Calculated properties

[DFT-r2SCAN] trigonal ordered Si0.5Sn0.5 (space group P3m1, trigonal), Sn-site Sb (Sb_Sn) (site 1 of 3), substitution level 1/12 (remark: doubtful): density of states within about 0.4 eV of the Fermi energy = 0.222 states/eV per atom
[DFT-PBEsol] orthorhombic CoNiSi2 (space group Pmn21, orthorhombic), Si-site Sb (Sb_Si) (site 2 of 2), with 6.25% antimony and -1.5% equibiaxial strain parallel to (100) in the ordered crystal's frame: a = 3.299 angstrom, b = 5.088 angstrom, lattice parameter c = 5.634 angstrom, average distance from the dopant site to its 8 nearest neighbors = 2.524 angstrom, volume change per atom = 2.329 %
[vdW-DF] clinopyroxene MgGeO3 (space group C2/c), (001) surface, 7.7 Å film: electron affinity (EA) = 4.74 eV
[DFT-r2SCAN] tetragonal ZrCoNiSi2 (space group I-4m2, tetragonal), Zr-site Ta (Ta_Zr), substitution level 1/5 (remark: doubtful): net μ_spin per cell = 5.67 μB
[DFT-PBE] GeSi7 (space group Cmm2), (010) surface, 14.2 Å film, hydrogen-capped: excess energy per unit surface area vs. the bulk and free H2 molecules = 0.435 J m⁻²
[rigid-ion Morse (force field)] ilmenite MgSnO3 (0001), thickness t = 18.8 Å: specific surface energy = 0.98 J m⁻²
[PBE0@PBE] MgCdZn2Te4 (space group Cm), (010) surface, 6.6 Å film: electron affinity (EA) = 3.05 eV
[DFT-PBEsol] tetragonal Cs2AgBiI4Br2 (space group I4/mmm, tetragonal): direction-averaged optical dielectric constant = 6.724, polarization-averaged long-wavelength refractive index = 2.593
[DFT-PBEsol] tetragonal AlScGaN3 (110) (space group I4mm, tetragonal), thickness t = 6.5 Å: mean NN distance = 2.030 angstrom, slab thickness between the outermost nuclei = 4.434 angstrom, minimum nearest-neighbour distance = 1.961 angstrom
[DFT (LDA)] B1 ZrN (001), thickness t = 4.6 Å: density of states within about 0.2 eV of the Fermi energy = 0.453 states/eV per atom
[DFT-r2SCAN] monoclinic LiAsSe2 (110) (space group C2/m, monoclinic), thickness t = 21.6 Å (remark: doubtful: the cells may differ in a second way, such as a distortion that only some of them made, so their differences needn't come from the stated change): theoretical band gap E_g = 0.96 eV [observed: bulk LiAsSe2 (Cc): band gap 1.11 eV (powder)]
[revTPSS] rhombohedral GeSb2Se4 (space group R3m, rhombohedral) (remark: doubtful: the gap is so narrow that the bands may be inverted): direction-averaged hole mass m_h (harmonic mean) = 0.171 m0
[DFT-r2SCAN] Ga7AlSb3As5 (space group Pm): direction-averaged hole mass m_h (harmonic mean) = 0.110 m0
[DFT-PBEsol] orthorhombic Si3Ge2Sn (space group Imm2, orthorhombic), neutral H interstitial (H_i), 30-atom supercell: displacement d_max of the most displaced host atom = 0.551 angstrom
[DFT-PBE] orthorhombic CoNi3Si8 (space group Cmmm, orthorhombic), neutral missing Si atom (V_Si) (next to 2 Co, 2 Ni and 6 Si), 24-atom supercell: mean outward relaxation of the nearest neighbours around the defect = -0.006 angstrom, displacement d_max of the most displaced host atom = 0.066 angstrom
[DFT-PBE] WC-type MoP (11-20), thickness t = 4.9 Å: work function = 4.75 eV
[DFT-HSE06] w-BN (space group P63mc): theoretical max. energy gap near E_F = 6.519 eV, theoretical gap between the highest occupied and lowest unoccupied levels = 6.519 eV [observed: BN (hexagonal, P63/mmc): band gap 5.97 eV (single crystal)]
[PBE+D3(BJ)] 2H-TaS2 (space group P63/mmc), sheet, 4 layers: work function = 5.97 eV [observed: TaS2 (P63/mmc): work function 5.6 eV]
[DFT-PBE] tetragonal Li2AgF6 (100) (space group P42/mnm, tetragonal), thickness t = 7.1 Å (remark: doubtful: it includes the strain energy of another functional's geometry): specific surface energy = 0.35 J m⁻²
[DFT-PBEsol] trigonal TiNbC (11-20) (space group P3m1, trigonal), thickness t = 6.1 Å: mean NN distance = 2.057 angstrom, slab thickness between the outermost nuclei = 4.497 angstrom, minimum nearest-neighbour distance = 2.013 angstrom
[DFT-HSE06] triclinic AuH4CoO4 (space group P-1, triclinic): theoretical band gap E_g = 0.00 eV
[PET-OMat-S (machine-learned potential)] orthorhombic Nb3CN2 (space group Immm, orthorhombic): cell volume per atom = 11.3 A^3/atom
[DFT-r2SCAN] triclinic ordered Mg0.75Zn0.25Cl2 (space group P1, triclinic): density = 2.128 g/cm3, mean NN distance = 2.310 angstrom, a = 6.226 angstrom, b = 6.594 angstrom, lattice parameter c = 8.020 angstrom, average distance between Zn and its 4 nearest neighbours = 2.274 angstrom
[WC] cubic Li3Bi (space group Fm-3m), neutral Bi vacancy, 32-atom cell, Li-rich (remark: doubtful: it includes the strain energy of another functional's geometry): formation energy E_f = 0.78 eV
[HSE06@PBE] monoclinic Sn3SSe5 (space group Cm, monoclinic), nanosheet, 2 layers thick: theoretical band gap E_g = 1.36 eV [observed: bulk Sn3SSe5 (alloy, P-3m1): optical gap 1.41 eV (300 K, piezoreflectance)]
[DFT-PBE] trigonal CoPdNi (11-20) (space group P3m1, trigonal), thickness t = 7.8 Å: work function = 4.53 eV
[GLLB-SC] monoclinic HfZrS3Se (space group Pm, monoclinic): theoretical E_g (direct) = 1.612 eV
[DFT-PBEsol] cubic NiO (110) (space group Fm-3m, cubic), thickness t = 5.8 Å (remark: not the ground state): density of states within about 0.2 eV of the Fermi energy = 0.792 states/eV per atom
[DFT-PBE] α-quartz SiO2 (space group P3121), neutral Cu interstitial, 27-atom cell, Si-rich: formation energy E_f = 4.47 eV
[DFT-PBEsol] omega-phase Zr (0001), thickness t = 5.2 Å: density of states within about 0.2 eV of the Fermi energy = 1.452 states/eV per atom
[DFT-PBEsol] orthorhombic CuAl4 (001) (space group Immm, orthorhombic), thickness t = 14.0 Å: specific surface energy = 1.05 J m⁻²
[PET-OMat-S (machine-learned potential)] HfZrC2 (space group P4/mmm): cell volume per atom = 12.8 A^3/atom